Relaxed structures from a DFT study of Pt on Sc's site in Sc2O3 (Ia-3)

They can include metastable forms and reference structures, such as a clean host or a free molecule. Learned potentials proposed many of the starting structures, and made any amorphous part.

A periodic cell (O48PtSc31, charge -1), relaxed in DD-RSH-CAM:
80
Lattice="0 0 -9.8336 0 9.8336 0 9.8336 0 0" pbc="T T T"
Sc 4.922 0.026 -9.83
Sc 2.457 7.746 -9.825
O 3.818 1.546 -9.292
O 6.293 3.628 -8.908
O 1.368 6.214 -8.901
O 8.444 8.535 -8.899
O 8.895 1.387 -8.559
O 0.922 3.548 -8.556
O 6.247 0.933 -8.457
O 3.6 4.013 -8.464
O 8.517 5.846 -8.459
O 5.833 6.327 -8.544
O 3.884 8.56 -8.458
O 1.214 8.848 -8.469
Sc 4.884 2.417 -7.802
Sc 9.817 7.352 -7.717
Sc 2.092 4.914 -7.385
Sc 6.99 4.914 -7.385
Pt 2.559 9.83 -7.386
Sc 7.735 9.83 -7.385
Sc 9.817 2.475 -7.053
Sc 4.884 7.41 -6.968
O 1.214 0.979 -6.303
O 3.883 1.267 -6.312
O 8.517 3.981 -6.311
O 3.601 5.814 -6.306
O 6.248 8.894 -6.312
O 5.832 3.501 -6.226
O 0.921 6.28 -6.214
O 8.894 8.44 -6.211
O 8.444 1.293 -5.871
O 1.369 3.613 -5.869
O 6.294 6.199 -5.862
O 3.818 8.283 -5.479
Sc 2.456 2.081 -4.946
Sc 7.363 2.8 -4.937
Sc 4.905 4.894 -4.933
Sc 9.829 4.907 -4.924
Sc 2.477 6.99 -4.898
Sc 7.374 7.719 -4.918
Sc -0.001 9.809 -4.923
Sc 4.922 9.802 -4.939
O 6.31 1.293 -3.987
O 3.526 3.593 -4.014
O 8.45 6.204 -3.977
O 1.38 8.531 -3.975
O 3.628 0.948 -3.551
O 0.949 1.376 -3.639
O 8.886 3.524 -3.635
O 3.994 6.226 -3.582
O 5.92 8.441 -3.599
O 6.214 3.969 -3.548
O 1.284 5.848 -3.529
O 8.559 8.885 -3.539
Sc 4.925 2.452 -2.819
Sc 0.006 7.372 -2.813
Sc 2.822 4.913 -2.468
Sc 7.721 4.914 -2.468
Sc 2.119 9.832 -2.469
Sc 7.033 9.83 -2.467
Sc 0.006 2.457 -2.122
Sc 4.925 7.376 -2.118
O 8.559 0.943 -1.398
O 3.995 3.601 -1.354
O 1.284 3.98 -1.407
O 6.213 5.859 -1.387
O 3.627 8.88 -1.385
O 5.919 1.388 -1.337
O 8.886 6.303 -1.301
O 0.95 8.452 -1.298
O 1.38 1.296 -0.961
O 8.449 3.623 -0.959
O 3.526 6.234 -0.924
O 6.31 8.534 -0.948
Sc 9.831 0.018 -0.014
Sc 7.374 2.108 -0.017
Sc 2.477 2.838 -0.039
Sc 4.904 4.933 -0.002
Sc 9.829 4.92 -0.013
Sc 7.364 7.027 -0.001

A periodic cell (O48PtSc31, charge -2, net moment 1 μB), relaxed in DD-RSH-CAM with forces of up to 0.13 eV/Å left:
80
Lattice="0 0 -9.8336 0 9.8336 0 9.8336 0 0" pbc="T T T"
Sc 4.887 0.011 -9.792
Sc 4.91 4.934 -9.825
Sc 7.369 7.03 -9.828
O 3.7 1.446 -9.114
O 6.296 3.63 -8.902
O 1.381 6.22 -8.905
O 8.415 8.545 -8.9
O 8.88 1.399 -8.562
O 4.05 8.298 -8.626
O 1.176 8.919 -8.603
O 0.935 3.544 -8.55
O 3.607 4.023 -8.458
O 8.553 5.864 -8.46
O 5.89 6.283 -8.525
O 6.229 0.941 -8.447
Sc 4.868 2.423 -7.743
Sc 0.029 7.406 -7.722
Sc 7.731 0.005 -7.39
Sc 2.088 4.92 -7.382
Sc 7.027 4.923 -7.379
Sc 0.017 2.439 -7.033
Sc 4.917 7.397 -7.003
Pt 2.439 8.986 -7.041
O 8.552 3.97 -6.305
O 3.605 5.849 -6.3
O 6.234 8.913 -6.316
O 1.227 0.99 -6.239
O 5.901 3.586 -6.227
O 0.878 6.23 -6.22
O 8.879 8.452 -6.215
O 4.103 1.561 -6.093
O 8.421 1.3 -5.876
O 1.392 3.62 -5.866
O 6.296 6.231 -5.854
O 3.745 8.449 -5.543
Sc 2.492 2.089 -4.971
Sc 0.026 0 -4.941
Sc 4.955 0.095 -4.949
Sc 7.371 2.827 -4.934
Sc -0.001 4.901 -4.926
Sc 4.905 4.917 -4.93
Sc 2.426 7.024 -4.947
Sc 7.369 7.743 -4.918
O 3.529 3.638 -3.968
O 8.439 6.21 -3.975
O 1.372 8.537 -3.963
O 6.335 1.329 -3.947
O 0.941 1.379 -3.607
O 8.88 3.538 -3.624
O 3.982 6.288 -3.618
O 5.893 8.471 -3.615
O 3.63 0.965 -3.511
O 6.208 3.992 -3.539
O 1.287 5.862 -3.545
O 8.539 8.89 -3.533
Sc 4.916 2.472 -2.803
Sc 9.83 7.385 -2.826
Sc 2.105 0.011 -2.47
Sc 7.017 0.007 -2.458
Sc 2.818 4.935 -2.472
Sc 7.72 4.925 -2.46
Sc 0.006 2.468 -2.119
Sc 4.912 7.4 -2.123
O 8.526 0.975 -1.411
O 1.289 3.992 -1.403
O 6.208 5.871 -1.384
O 3.614 8.896 -1.396
O 5.874 1.387 -1.305
O 3.984 3.582 -1.317
O 8.885 6.308 -1.302
O 0.924 8.464 -1.336
O 1.365 1.313 -0.959
O 3.527 6.226 -0.956
O 6.308 8.538 -0.959
O 8.448 3.638 -0.948
Sc 9.799 0.022 -0.051
Sc 7.35 2.12 -0.009
Sc 2.482 2.817 -0.008
Sc 0.003 4.928 -0.003
Sc 2.46 7.746 -0.008

A periodic cell (O48PtSc31, charge -3), relaxed in DD-RSH-CAM with forces of up to 0.17 eV/Å left:
80
Lattice="0 0 -9.8336 0 9.8336 0 9.8336 0 0" pbc="T T T"
Sc 4.912 4.933 -9.821
Sc 7.361 7.034 -9.818
Sc 2.529 7.772 -9.761
O 3.713 1.449 -9.134
O 6.296 3.621 -8.903
O 1.381 6.216 -8.918
O 8.42 8.544 -8.898
O 4.284 8.285 -8.802
O 8.883 1.399 -8.563
O 1.197 8.911 -8.557
O 6.241 0.955 -8.461
O 0.933 3.553 -8.547
O 3.603 4.019 -8.456
O 8.547 5.853 -8.461
O 5.894 6.247 -8.52
Sc 4.865 2.413 -7.749
Sc 0.043 7.401 -7.703
Sc 7.718 0.007 -7.389
Sc 2.078 4.933 -7.374
Sc 7.012 4.928 -7.372
Sc 4.846 7.43 -7.051
Sc 9.825 2.469 -7.027
Pt 2.414 8.791 -6.989
O 8.531 3.981 -6.282
O 3.596 5.802 -6.278
O 6.205 8.925 -6.33
O 1.179 1.122 -6.224
O 5.889 3.582 -6.225
O 0.826 6.196 -6.212
O 8.851 8.447 -6.222
O 4.085 1.554 -6.104
O 8.392 1.295 -5.884
O 6.28 6.241 -5.858
O 1.391 3.665 -5.849
O 3.731 8.418 -5.515
Sc 4.93 0.092 -4.957
Sc 2.47 2.106 -4.98
Sc 2.397 7.005 -4.953
Sc 0.082 9.813 -5.001
Sc 7.36 2.822 -4.936
Sc 4.903 4.934 -4.928
Sc 9.82 4.9 -4.906
Sc 7.35 7.747 -4.929
O 6.316 1.33 -3.966
O 3.526 3.647 -3.962
O 8.421 6.215 -3.959
O 1.368 8.527 -3.929
O 0.941 1.369 -3.598
O 8.869 3.525 -3.613
O 3.984 6.287 -3.599
O 5.888 8.478 -3.628
O 8.549 8.897 -3.554
O 3.622 0.974 -3.515
O 6.208 3.991 -3.534
O 1.27 5.861 -3.525
Sc 4.909 2.476 -2.813
Sc 9.824 7.402 -2.807
Sc 2.1 0.004 -2.463
Sc 7.044 0.015 -2.487
Sc 2.819 4.944 -2.462
Sc 7.715 4.925 -2.454
Sc 0.012 2.457 -2.116
Sc 4.911 7.409 -2.119
O 8.548 0.966 -1.404
O 1.291 3.986 -1.401
O 6.206 5.871 -1.379
O 3.621 8.907 -1.427
O 5.911 1.415 -1.333
O 3.983 3.581 -1.316
O 8.877 6.311 -1.293
O 0.931 8.467 -1.305
O 6.363 8.549 -1.012
O 1.37 1.312 -0.945
O 8.453 3.639 -0.947
O 3.529 6.226 -0.945
Sc 4.927 0.028 -0.006
Sc 9.819 0.01 -0.025
Sc 7.366 2.124 -0.01
Sc 2.482 2.818 -0.002
Sc 0.007 4.938 0

A periodic cell (O48PtSc31, charge +3), relaxed in DD-RSH-CAM with forces of up to 0.15 eV/Å left:
80
Lattice="0 0 -9.8336 0 9.8336 0 9.8336 0 0" pbc="T T T"
O 6.301 3.634 -8.892
O 1.37 6.255 -8.881
O 8.516 8.543 -8.894
O 3.391 1.147 -8.739
O 8.885 1.385 -8.557
O 0.92 3.571 -8.561
O 5.828 6.327 -8.561
O 6.185 0.954 -8.467
O 3.613 3.905 -8.462
O 3.955 8.559 -8.472
O 8.519 5.864 -8.449
O 1.42 8.943 -8.385
Sc 4.972 2.499 -7.72
Sc 9.789 7.317 -7.703
Sc 2.105 4.913 -7.385
Sc 7.021 4.914 -7.385
Pt 2.787 9.83 -7.386
Sc 7.735 9.83 -7.384
Sc 9.788 2.51 -7.067
Sc 4.971 7.329 -7.05
O 1.42 0.884 -6.384
O 3.955 1.267 -6.298
O 8.518 3.964 -6.322
O 3.612 5.922 -6.307
O 6.185 8.873 -6.303
O 5.829 3.501 -6.209
O 0.919 6.257 -6.209
O 8.885 8.442 -6.213
O 3.388 8.678 -6.029
O 8.516 1.285 -5.875
O 1.37 3.572 -5.888
O 6.3 6.195 -5.878
Sc 5.005 0.029 -4.883
Sc 2.461 2.127 -4.878
Sc 7.39 2.804 -4.92
Sc 4.918 4.923 -4.913
Sc 9.808 4.888 -4.921
Sc 2.37 6.945 -4.885
Sc 7.381 7.701 -4.923
Sc 9.797 9.787 -4.882
O 6.319 1.287 -3.992
O 3.534 3.621 -3.99
O 8.453 6.203 -3.977
O 1.414 8.524 -3.992
O 0.962 1.37 -3.662
O 3.649 0.941 -3.568
O 8.885 3.517 -3.637
O 3.952 6.313 -3.642
O 5.859 8.451 -3.635
O 6.206 3.968 -3.549
O 1.288 5.836 -3.544
O 8.554 8.881 -3.534
Sc 4.924 2.472 -2.809
Sc 9.826 7.357 -2.797
Sc 2.82 4.914 -2.468
Sc 7.715 4.913 -2.468
Sc 2.136 9.831 -2.468
Sc 7.041 9.83 -2.468
Sc 9.825 2.471 -2.139
Sc 4.924 7.356 -2.126
O 8.553 0.947 -1.402
O 1.289 3.991 -1.393
O 6.206 5.859 -1.388
O 3.649 8.886 -1.368
O 5.858 1.377 -1.301
O 3.952 3.516 -1.295
O 8.884 6.31 -1.299
O 0.962 8.457 -1.275
O 8.454 3.625 -0.959
O 1.414 1.304 -0.944
O 3.534 6.207 -0.946
O 6.319 8.541 -0.945
Sc 9.797 0.041 -0.055
Sc 2.371 2.882 -0.051
Sc 2.461 7.701 -0.059
Sc 5.005 9.799 -0.053
Sc 7.381 2.128 -0.013
Sc 4.918 4.904 -0.023
Sc 9.809 4.94 -0.016
Sc 7.389 7.024 -0.017

A periodic cell (O48PtSc31, charge +3, net moment 2 μB), relaxed in HSE06:
80
Lattice="0 0 -9.8336 0 9.8336 0 9.8336 0 0" pbc="T T T"
O 6.314 3.643 -8.881
O 1.383 6.232 -8.888
O 8.507 8.552 -8.891
O 3.201 1.183 -8.786
O 0.915 3.572 -8.557
O 5.836 6.333 -8.555
O 6.159 0.961 -8.455
O 8.878 1.39 -8.548
O 3.996 8.577 -8.459
O 3.622 3.905 -8.442
O 8.529 5.873 -8.438
O 1.416 8.895 -8.359
Sc 4.981 2.517 -7.702
Sc 9.817 7.336 -7.695
Pt 2.814 0.001 -7.377
Sc 7.724 -0.001 -7.378
Sc 2.105 4.917 -7.378
Sc 7.047 4.916 -7.378
Sc 9.819 2.496 -7.061
Sc 4.986 7.314 -7.056
O 1.413 0.945 -6.397
O 3.996 1.254 -6.294
O 8.529 3.959 -6.316
O 3.622 5.933 -6.313
O 6.156 8.872 -6.3
O 5.834 3.499 -6.201
O 0.913 6.263 -6.198
O 8.878 8.443 -6.207
O 3.184 8.655 -5.968
O 8.506 1.281 -5.865
O 1.384 3.605 -5.867
O 6.316 6.19 -5.874
Sc 5.01 0.027 -4.859
Sc 2.464 2.131 -4.888
Sc 7.397 2.801 -4.918
Sc 4.923 4.928 -4.903
Sc 9.809 4.889 -4.913
Sc 2.374 6.94 -4.88
Sc 7.387 7.702 -4.914
Sc 9.819 9.797 -4.899
O 6.324 1.279 -3.986
O 3.534 3.628 -3.987
O 8.445 6.204 -3.969
O 1.424 8.533 -3.98
O 0.965 1.386 -3.663
O 3.654 0.94 -3.56
O 8.882 3.513 -3.633
O 3.962 6.314 -3.635
O 5.868 8.447 -3.624
O 6.204 3.972 -3.54
O 1.275 5.84 -3.522
O 8.568 8.891 -3.533
Sc 4.924 2.476 -2.804
Sc 9.825 7.359 -2.783
Sc 2.137 0.001 -2.461
Sc 7.061 0 -2.459
Sc 2.813 4.916 -2.46
Sc 7.715 4.916 -2.461
Sc 9.825 2.474 -2.137
Sc 4.923 7.358 -2.117
O 8.567 0.943 -1.388
O 1.276 3.994 -1.398
O 6.205 5.862 -1.381
O 3.654 8.894 -1.361
O 5.866 1.387 -1.296
O 3.961 3.52 -1.286
O 8.882 6.32 -1.289
O 0.965 8.449 -1.26
O 8.445 3.63 -0.951
O 1.421 1.303 -0.946
O 3.534 6.207 -0.934
O 6.323 8.554 -0.935
Sc 5.009 9.809 -0.06
Sc 9.819 0.038 -0.024
Sc 7.386 2.131 -0.007
Sc 2.377 2.89 -0.038
Sc 4.923 4.905 -0.019
Sc 9.811 4.943 -0.009
Sc 7.397 7.033 -0.005
Sc 2.466 7.703 -0.036

A periodic cell (O48PtSc31, charge +3, net moment 2 μB), relaxed in DD-RSH-CAM:
80
Lattice="0 0 -9.8336 0 9.8336 0 9.8336 0 0" pbc="T T T"
O 3.083 1.147 -8.888
O 6.328 3.64 -8.87
O 1.387 6.22 -8.888
O 8.493 8.548 -8.884
O 0.92 3.583 -8.553
O 5.864 6.312 -8.568
O 6.138 0.969 -8.46
O 8.866 1.38 -8.543
O 8.54 5.875 -8.452
O 3.635 3.868 -8.435
O 3.983 8.581 -8.425
O 1.368 8.858 -8.381
Sc 5.026 2.539 -7.662
Sc 9.832 7.348 -7.692
Pt 2.774 0.003 -7.384
Sc 7.72 0 -7.377
Sc 2.107 4.918 -7.378
Sc 7.081 4.915 -7.378
Sc 9.832 2.485 -7.064
Sc 5.03 7.292 -7.094
O 1.369 0.98 -6.38
O 3.984 1.248 -6.327
O 8.54 3.958 -6.302
O 3.635 5.972 -6.319
O 6.136 8.863 -6.293
O 5.862 3.52 -6.188
O 0.917 6.25 -6.202
O 8.867 8.453 -6.21
O 8.493 1.284 -5.868
O 1.389 3.616 -5.867
O 6.33 6.191 -5.886
O 3.043 8.686 -5.882
Sc 5.017 0.052 -4.857
Sc 2.454 2.128 -4.904
Sc 7.414 2.805 -4.908
Sc 4.939 4.935 -4.895
Sc 9.814 4.888 -4.913
Sc 2.369 6.909 -4.873
Sc 7.389 7.707 -4.909
Sc 9.828 9.813 -4.917
O 6.323 1.29 -3.982
O 3.549 3.627 -3.995
O 8.45 6.209 -3.966
O 1.436 8.535 -3.996
O 3.653 0.946 -3.572
O 0.971 1.378 -3.642
O 8.888 3.516 -3.623
O 3.965 6.3 -3.625
O 5.866 8.462 -3.621
O 6.213 3.972 -3.54
O 1.275 5.84 -3.519
O 8.571 8.891 -3.541
Sc 4.923 2.478 -2.805
Sc 9.826 7.366 -2.791
Sc 2.142 0.001 -2.461
Sc 7.069 -0.001 -2.458
Sc 2.818 4.917 -2.461
Sc 7.721 4.917 -2.46
Sc 9.825 2.469 -2.13
Sc 4.923 7.356 -2.115
O 8.572 0.942 -1.38
O 1.276 3.995 -1.401
O 6.213 5.862 -1.383
O 5.866 1.373 -1.299
O 3.965 3.534 -1.296
O 8.888 6.317 -1.298
O 0.971 8.458 -1.279
O 3.651 8.887 -1.349
O 8.45 3.625 -0.954
O 1.437 1.301 -0.921
O 3.548 6.207 -0.927
O 6.321 8.544 -0.938
Sc 5.013 9.785 -0.061
Sc 9.828 0.02 -0.003
Sc 7.388 2.126 -0.01
Sc 2.37 2.927 -0.049
Sc 4.937 4.899 -0.025
Sc 9.813 4.945 -0.008
Sc 7.413 7.029 -0.015
Sc 2.453 7.706 -0.018

A periodic cell (O48PtSc31, charge -2, atomic moments summing to 0.9 μB), relaxed in r2SCAN with forces of up to 0.13 eV/Å left:
80
Lattice="0 0 -9.8336 0 9.8336 0 9.8336 0 0" pbc="T T T"
Sc 0.043 0.019 -9.794
Sc 7.37 2.09 -9.83
Sc 2.41 2.818 -9.799
Sc 4.899 4.918 -9.822
Sc 9.831 4.939 -9.826
Sc 7.373 7.011 -9.814
Sc 2.497 7.753 -9.778
Sc 4.963 9.734 -9.796
O 3.732 1.382 -9.236
O 6.305 3.613 -8.901
O 1.403 6.216 -8.891
O 8.425 8.546 -8.881
O 4.099 8.285 -8.642
O 8.881 1.398 -8.534
O 0.863 3.602 -8.533
O 5.888 6.269 -8.529
O 1.251 8.868 -8.468
O 6.227 0.916 -8.418
O 3.609 3.993 -8.44
O 8.555 5.865 -8.429
Sc 4.905 2.431 -7.752
Pt 2.449 0.854 -7.727
Sc 0.023 7.398 -7.717
Sc 2.084 4.913 -7.371
Sc 7.025 4.915 -7.371
Sc 7.734 9.825 -7.358
Sc 0.047 2.415 -7.028
Sc 4.862 7.41 -7.002
O 8.559 3.969 -6.308
O 3.611 5.805 -6.307
O 6.224 8.889 -6.315
O 1.202 0.857 -6.17
O 5.88 3.534 -6.225
O 0.926 6.297 -6.194
O 8.886 8.417 -6.179
O 4.058 1.523 -6.126
O 8.42 1.278 -5.843
O 1.392 3.61 -5.837
O 6.303 6.195 -5.836
O 3.655 8.419 -5.661
Sc 4.891 9.815 -4.958
Sc 2.459 2.079 -4.914
Sc 7.369 2.801 -4.929
Sc 4.902 4.893 -4.929
Sc 9.832 4.9 -4.914
Sc 2.479 7.014 -4.911
Sc 7.352 7.71 -4.905
Sc 9.801 9.804 -4.86
O 6.322 1.289 -3.967
O 3.513 3.608 -3.969
O 8.436 6.187 -3.973
O 1.38 8.521 -3.953
O 0.919 1.384 -3.598
O 8.884 3.512 -3.622
O 3.992 6.266 -3.608
O 5.865 8.432 -3.619
O 3.622 0.929 -3.514
O 6.2 3.968 -3.523
O 1.28 5.834 -3.504
O 8.534 8.857 -3.488
Sc 4.911 2.433 -2.792
Sc 0.009 7.365 -2.789
Sc 7.715 4.909 -2.455
Sc 7.02 9.831 -2.46
Sc 2.817 4.898 -2.447
Sc 2.106 9.825 -2.447
Sc 9.828 2.45 -2.095
Sc 4.914 7.363 -2.112
O 8.549 0.938 -1.392
O 1.275 3.982 -1.385
O 6.199 5.837 -1.387
O 3.638 8.877 -1.417
O 5.887 1.373 -1.292
O 3.984 3.534 -1.295
O 8.88 6.311 -1.285
O 0.939 8.447 -1.284
O 1.383 1.298 -0.962
O 6.353 8.514 -0.967
O 8.426 3.63 -0.935
O 3.511 6.195 -0.942
